| crystal | symmetry | system | functional | remark | result | measured |
|---|---|---|---|---|---|---|
| SrPbBi4O8 | Cm | - | TASK | - | CBM effective mass 0.52 m0 | - |
| Li2TaO3 | Immm | - | GGA-PBEsol | - | DOS within ~0.2 eV of E_F 0.190 states/eV per atom | - |
| TaRh | P2_1/m | - | HSE | - | DOS within ~0.2 eV of E_F 0.505 states/eV per atom; average electron speed at the Fermi level 5.922 10⁵ m/s; relative total energy (Pmma phase taken as zero) -27.19 meV per atom | - |
| LaY3Co2In2 | Cm | +2% equibiaxial strain in (001), other strain components zero | r²SCAN | - | average nearest-neighbour interatomic distance 2.651 Å; shortest center-to-vertex distance in the La coordination polyhedron 2.513 Å; maximum distance from La to its first-shell neighbors 2.513 Å | - |
| hafnium diselenide (HfSe2) | Pnma | - | B3LYP | - | calculated E_g^dir 1.332 eV | HfSe2 (1T, P-3m1): smallest direct gap 2.02 eV (reflectivity) |
| BaRhCoSn2 | P4/nmm | - | SevenNet-l3i5 (machine-learned potential) | - | C44 20.14 GPa; Poisson's ratio (Hill) 0.392; longitudinal wave speed c_L in a polycrystal 3.669 km s⁻¹; transverse wave speed c_T in a polycrystalline solid 1.548 km s⁻¹; elastic Debye temperature θ_D 183.9 K | - |
| Fe4Ir2GaSn | P-4m2 | - | r²SCAN | - | magnetic moment per atom 1.44 Bohr magnetons per atom | - |
| CoMn | P4/mmm | - | DFT-LDA | - | volume per atom 9.8 Å^3/atom | - |
| Co7Ag | P-6m2 | +1.2% uniaxial strain along [11-20] | GGA-PBEsol | - | mean lateral strain ε_lat -0.363 % | - |
| CoCu2In4 | R-3m | - | HSE | - | calculated energy band gap 0.00 eV | - |
| BaNaAlF6 | P312 | 1.5 GPa | evGW0@r2SCAN | - | calculated E_g^dir 11.42 eV | - |
| SnH2F2 | C2/c | - | PBEsol+D3(BJ) | - | calculated E_g^dir 5.208 eV | - |
| W4Ni3 | P6/mmm | - | EAM (force field) | without LO-TO splitting | maximum zone-center phonon frequency (no LO-TO splitting) 369 cm-1 | - |
| FeAlSi | C2/m | - | GGA-PBEsol | - | mass density 4.564 g/cm³; average nearest-neighbour interatomic distance 2.362 Å; length of lattice vector a 6.950 Å; b 3.887 Å; unit-cell parameter c 6.845 Å; angle β between the conventional lattice vectors a and c 119.2 degrees | - |
| C15H10O2 | P-1 | 3 GPa | rVV10 | - | orientationally averaged effective hole mass (harmonic average) 1.479 m0 | - |
| Pd2Si | P-62m | -2% biaxial strain in the (10-10) plane | r2SCAN+rVV10 | - | volume per atom 13.8 Å^3/atom | unstrained Pd2Si (P-62m): volume 13.94 Å³/atom (diffraction) |